Crystal & Space group & Case & Method & Volume [Å³ per atom] & measured \\
\hline
ReB2 & P63/mmc & - & r2SCAN meta-GGA & 9 & - \\
Mo3Al4B2 & C2/m & - & r2SCAN meta-GGA & 13 & - \\
CuW2O7 & C2/c & - & r²SCAN+rVV10 & 11 & - \\
NiSi2O6 & P42/mnm & - & r2SCAN meta-GGA & 8 & - \\
Cu2Sn3SiN4 & P21 & - & r²SCAN+rVV10 & 18 & - \\
Na6Ag6ClF23 & Cm & - & r2SCAN meta-GGA & 14 & - \\
WNi3P4 & P-6m2 & - & r²SCAN+rVV10 & 13 & - \\
AgAsSe2 & Cm & no spin & r²SCAN+rVV10 & 22 & AgAsSe2 (R-3m): volume 22.54 Å³/atom (diffraction) \\